Simulation summary

## RuCoNi2Si8 (R-3m)
PBEsol results
density of states N(E) averaged over approximately EF ± 0.4 eV: 0.272 states/eV per atom

## MnPt7 (Cmmm), -1.5% biaxial strain in the (001) plane
PBEsol results
longest Pt–neighbour distance in the first coordination sphere: 2.812 angstrom
lattice strain Δd/d0 of the (001) planes: 1.922 %

## ThCr2Si2-type NpCo2Si2
rMS-RPBEl results
remark: doubtful
density of states N(E) averaged over approximately EF ± 0.4 eV: 1.414 states/eV per atom
near-EF spin polarization: 65.14 %
largest atomic spin magnetic moment: 3.288 μB

## Zr2Al2C3 (#12)
MACE-MPA-0 (machine-learned potential) results
bulk modulus B: 175 GPa

## 2H-SiC (P63mc), started as wurtzite
r²SCAN results
remark: without LO-TO splitting
highest-frequency Γ mode without LO–TO splitting: 847 cm^-1
experimental value: SiC (3-layer polytype, F-43m): highest zone-centre phonon = 795 cm⁻¹ (Raman)

## Ag2MoBr6 (#148), -0.5% uniaxial strain along [11-20]
LDA results
density of states N(E) averaged over approximately EF ± 0.2 eV: 0.526 states/eV per atom
near-EF spin polarization: 99.80 %
largest atomic spin magnetic moment: 1.731 μB

## Ta2Se3 (#11), +3% biaxial strain in the (001) plane
PET-OMat-S (machine-learned potential) results
total energy per atom referenced to zero strain: 10.21 meV per atom
mean in-plane stress σ∥ (positive = tensile): 2.414 GPa

## Pb2SnTiO6 (#123)
WC results
calculated band-gap energy: 1.82 eV

## Hf8Cr (#139)
mBEEF results
calculated band-gap energy: 0.00 eV

## BaNbAs2O8 (#164)
PBEsol results
density of states N(E) averaged over approximately EF ± 0.4 eV: 0.228 states/eV per atom

## MgSrCaFeO6 (#216)
r²SCAN results
net spin moment: 0.40 μ_B/atom

## HfPt2Se6 (C2/m)
rev-vdW-DF2 results
E_form: -0.65 eV atom⁻¹